Na2HgSnSe4 (space group I-4, no. 82)
functional: DD-r²SCANH
computed largest gap near E_F: 2.476 eV
computed ε(lowest unoccupied) − ε(highest occupied): 2.476 eV

Y2ScCu3 (space group P4/mmm), (101) surface, 15.9 Å film
functional: PBEsol
mean density of states in a window of roughly ±0.2 eV centred on E_F: 0.747 states/eV per atom

ScAuSi (space group P-6m2, no. 187)
functional: r²SCAN-L
remark: doubtful: the average over energy may be far from the value at the Fermi level itself, and can even change the other way
mean density of states in a window of roughly ±0.4 eV centred on E_F: 0.420 states/eV per atom

Ga6Al2P7Sb (space group P1, no. 1), Zn_{Al} defect (next to 2 P and 2 Sb), 1-in-4 replacement
functional: BEEF-vdW
remark: doubtful: it includes the strain energy of another functional's geometry
ΔE_sub: 0.52 eV

In3Bi2SbS6 (space group Cm, no. 8)
functional: LDA
ΔH_f: -0.37 eV/atom

Zr3SeS (space group Cmcm)
functional: r2SCAN
crystallographic density D_x: 6.072 g/cm³
average nearest-neighbor distance: 2.670 angstrom
unit-cell edge length a: 5.077 angstrom
lattice parameter b: 16.32 angstrom
lattice constant c: 5.078 angstrom
mean interatomic distance between selenium and its 5 nearest neighbouring atoms: 2.748 angstrom

SrO (space group P63/mmc), (10-11) surface, 11.9 Å film
functional: r2SCAN
computed minimum vertical band gap: 2.281 eV
experiment: bulk SrO (NaCl structure, Fm-3m): smallest direct gap 5.79 eV (2 K, at X)

LaTiSb2 (space group P4/nmm, no. 129)
functional: PET-MAD-S 1.6 (machine-learned potential)
remark: without LO-TO splitting
highest phonon wavenumber at q = 0 (without LO–TO splitting): 216 1/cm

MgPd4Zn2Ga (space group P4/mmm, no. 123), neutral Vac_{Pd} defect, 32-atom supercell
functional: HSEsol
mean density of states in a window of roughly ±0.4 eV centred on E_F: 0.267 states/eV per atom

ThPbI6 (space group P-31c), Se substituting for I, 1 in 24
functional: N12
net spin magnetization integrated over the cell: 1.001 μ_B
largest atomic spin magnetic moment: 0.348 μ_B

L12 Au3Cu, Sb_{Au} defect, 1-in-24 replacement
functional: HSE06
remark: doubtful
mean density of states in a window of roughly ±0.4 eV centred on E_F: 0.261 states/eV per atom

Mg2SSe (space group I-42d), (110) surface, 6.1 Å film
functional: HISS
electron affinity (EA): 2.74 eV

Mg14CuBi (space group P-6m2, no. 187)
functional: HSE06
mean density of states in a window of roughly ±0.4 eV centred on E_F: 0.367 states/eV per atom

InAsS3 (space group Pnma), Bi substituting for As, 1 in 8
functional: rVV10
ΔE_sub: -0.83 eV

CaIrO3-type magnesium metasilicate
functional: rigid-ion Morse (force field)
average volume per atom: 8.7 Å³ per atom
experiment: MgSiO3 (Pbca): volume 10.42 Å³/atom (diffraction)

Pt6Ni5P(001) (space group Immm, no. 71), 5.7 Å thick film
functional: HSE12s
remark: doubtful: the run may have ended in a false, metastable or unconverged electronic or spin state
workfunction: 4.62 eV

SiSn (space group Fmmm), (001) surface, 11.0 Å film, hydrogen-capped
functional: HSE12s
computed minimum vertical band gap: 0.438 eV

PdIn2(100) (space group I4/mcm, no. 140), 6.5 Å thick film
functional: BLYP
remark: doubtful: it includes the strain energy of another functional's geometry
surface energy: 0.22 J m⁻²

Sn3PtS6Se2 (space group P3m1, no. 156), P_{Se} defect (next to 3 Pt), 1-in-6 replacement
functional: LDA
remark: doubtful: the moment doesn't fit the electron count, so bands are partly filled on this k-mesh
net spin magnetization integrated over the cell: 0.827 μ_B
largest atomic spin magnetic moment: 0.255 μ_B

Ba5InAl5 (space group P-6m2, no. 187), neutral H_{i} defect, 33-atom supercell
functional: HISS
mean density of states in a window of roughly ±0.4 eV centred on E_F: 0.482 states/eV per atom

Al5NAs4 (space group Cm, no. 8)
functional: DD-r²SCANH
computed largest gap near E_F: 1.595 eV
computed ε(lowest unoccupied) − ε(highest occupied): 1.595 eV

LiAlSe2 (space group Pna21), neutral Se vacancy (site 1 of 2), 32-atom cell
functional: DD-r²SCANH
computed largest gap near E_F: 4.262 eV
computed ε(lowest unoccupied) − ε(highest occupied): 4.262 eV
experiment: undoped LiAlSe2 (Pna21): band gap 3.6 eV (powder, optical band gap)

BaGeP2(110) (space group I-42d, no. 122), 20.3 Å thick film
functional: HISS
computed minimum vertical band gap: 1.998 eV

Ta2Ru5Al3 (space group P-1), neutral Al-on-Ta antisite, 30-atom cell, from the pure elements
functional: HSE06
remark: doubtful: it includes the strain energy of another functional's geometry
energy of formation: 0.39 eV